DFT results

CdHg3S2Te2 (Amm2)
functional: DFT (LDA)
average volume per atom: 29.0 Å3/atom

Ga4S4TeSe (Imm2)
functional: DFT (LDA)
average volume per atom: 24.0 Å3/atom

In3Al2P4Sb (R3m)
functional: DFT (r2SCAN)
average volume per atom: 25.4 Å3/atom

Ga2O3 (Pbcn)
functional: r2SCAN+D4
average volume per atom: 9.3 Å3/atom
lab value: Ga2O3 (C2/m): volume = 10.44 Å³/atom (273 K, diffraction)

MgGa2SeSTe2 (P1)
functional: DFT (r2SCAN)
average volume per atom: 28.2 Å3/atom

copper aluminum ditelluride (CuAlTe2) (R3m), uniaxial strain ∥ [1-100]: +3%
functional: DFT-PBEsol
average volume per atom: 27.2 Å3/atom

SrAgSi3 (I4mm), biaxially strained by +1.2% in the (110) plane
functional: DFT (r2SCAN)
average volume per atom: 20.0 Å3/atom

In2Ga2P3As (P-4m2)
functional: OFR2
average volume per atom: 23.2 Å3/atom

SrCaZrPbO6 (R3), uniaxial strain ∥ [1-100]: -1.6%
functional: DFT (r2SCAN)
average volume per atom: 14.0 Å3/atom

cobalt triantimonide skutterudite, external pressure of 1 GPa
functional: DFT (LDA)
average volume per atom: 22.2 Å3/atom
lab value: CoSb3 (Im-3) at ambient pressure: volume = 23.69 Å³/atom (diffraction)

B4PAsSb2 (R3m), uniaxial strain ∥ [11-20]: -1%
functional: DFT (LDA)
average volume per atom: 14.9 Å3/atom

ZrTi2SSe5 (P3m1)
functional: r2SCAN+D3(BJ)
average volume per atom: 22.6 Å3/atom

AlInN2 (P-4m2), uniaxial strain ∥ [100]: +1%
functional: DFT (r2SCAN)
average volume per atom: 12.8 Å3/atom

CaF2-type platinum dialuminide, uniaxial strain ∥ [111]: +1.2%
functional: rev-vdW-DF2
average volume per atom: 17.5 Å3/atom
lab value: unstrained PtAl2 (Fm-3m): volume = 17.20 Å³/atom (diffraction)

B2 VRu (Pm-3m), +3% biaxial strain in the (110) plane
functional: PET-OMat-S (machine-learned potential)
average volume per atom: 14.0 Å3/atom
lab value: unstrained VRu (Pm-3m): volume = 13.50 Å³/atom (diffraction)

RbKMg2As2 (P4mm)
functional: DFT-PBEsol
average volume per atom: 27.3 Å3/atom